Computed values

## In3BAs3Sb (Pmm2)
HSE06 hybrid DFT results
atomic volume: 25.5 Å3/atom

## CdSiN2 (I-42d), at 15 GPa
GGA-PBEsol results
lowest zone-center optical phonon frequency (negative if imaginary): 128.7 1/cm
average high-frequency dielectric constant: 5.602
static refractive index n(0) averaged over directions: 2.367
double refraction (ne − no): -0.065

## In2GaAl2N5 (R3m), -1% uniaxial strain along [1-100]
GGA-PBEsol results
remark: without LO-TO splitting
top zone-centre optical mode: 814 1/cm

## V8NiPd (Cmmm)
GGA-PBEsol results
formation energy from the elements: -0.06 eV per atom

## WC-type ZrS (P-6m2)
HISS results
remark: without LO-TO splitting
top zone-centre optical mode: 341 1/cm

## Ba2MgSe2I2 (I4/mmm), on the lattice of Ba2MgS2I2
DD-RSH-CAM+SOC results
theoretical bandgap energy: 2.95 eV

## FeGa2Se4 (P-42m)
GGA-PBEsol results
remark: not the ground state
density of states within about 0.2 eV of the Fermi energy: 0.315 states/eV per atom
DOS spin polarization near EF: -98.51 %
highest spin moment of any atom: 3.159 μ_B

## LiIrTe2 (P63/mmc)
r2SCAN meta-GGA results
lowest zone-center optical phonon frequency (negative if imaginary): -64.07 1/cm

## VCu2 (Cmcm)
BLYP results
theoretical bandgap energy: 0.00 eV

## Hg2MnZnS2Se2 (P1)
M06-SX results
net spin moment: 0.00 μB/atom

## hexagonal BaBr2
PBE0 results
theoretical minimum direct energy gap: 5.684 eV

## Ge2S3Se (Pm), +2% biaxial strain in the (100) plane
rVV10 results
atomic volume: 21.6 Å3/atom

## KHg2AlS4 (I222)
GGA-PBEsol results
formation energy from the elements: -0.74 eV per atom

## KHg2GaTe4 (I-42m)
MACE-MPA-0 (machine-learned potential) results
formation energy from the elements: -0.40 eV per atom

## Si2CSn (Fmm2)
HSE06 hybrid DFT results
atomic volume: 18.5 Å3/atom

## Mg3Ru2Ag (P4/mmm)
AM05 results
net spin moment: 0.21 μB/atom

## NiAl (C2/m)
RPA@r2SCAN results
formation energy from the elements: -0.53 eV per atom
experimental value: NiAl (Pm-3m): formation enthalpy = -120 kJ/mol (thermochemical measurement)

## CaLa2Ga3 (P4/mmm)
GGA-PBEsol results
density of states within about 0.2 eV of the Fermi energy: 0.812 states/eV per atom

## CoAsO4 (C2/m), -1.2% biaxial strain in the (100) plane
HISS results
theoretical minimum direct energy gap: 5.756 eV

## AuSnSb (P3m1)
HSEsol results
density of states within about 0.2 eV of the Fermi energy: 0.370 states/eV per atom
average band velocity magnitude at EF: 12.95 10⁵ m/s

## SrLaAg2Sb2 (P-3m1)
r2SCAN+SOC results
atomic volume: 27.9 Å3/atom

## KSr2SbO (P4/mmm)
HSE06 hybrid DFT results
formation energy from the elements: -1.58 eV per atom

## Fe3GaAl2 (P4/mmm)
GGA-PBEsol results
transverse sound velocity vt of the polycrystalline aggregate: 3.856 km s⁻¹
Debye temperature (elastic): 565.3 K

## HgZnCdSe3 (Cc)
HSE06 hybrid DFT results
atomic volume: 27.0 Å3/atom

## Au2ZnSnSTe3 (Cm)
optB88-vdW results
formation energy from the elements: -0.19 eV per atom

## Li3TaSe2Te2 (Cmm2), +1.5% uniaxial strain along [010]
r2SCAN meta-GGA results
theoretical minimum direct energy gap: 2.609 eV

## B8 MgTe, +0.5% biaxial strain in the (0001) plane
GGA-PBEsol results
atomic volume: 25.9 Å3/atom
experimental value: unstrained MgTe (P63mc): volume = 32.42 Å³/atom (diffraction)

## BaZnO2 (Cmcm)
GGA-PBEsol results
static k value: 19.5

## Y2BiO2 (I4/mmm), +2.4% biaxial strain in the (100) plane
GGA-PBEsol results
atomic volume: 20.2 Å3/atom

## TlInCl3 (R3)
GGA-PBEsol results
bulk modulus B: 18 GPa

## LaIn2BiS4 (P2/m)
r2SCAN meta-GGA results
conduction-band effective mass: 0.21 mₑ

## Hf2Cl4IBr3 (P1)
DFT-LDA results
remark: doubtful: it includes the strain energy of another functional's geometry
formation energy from the elements: -1.82 eV per atom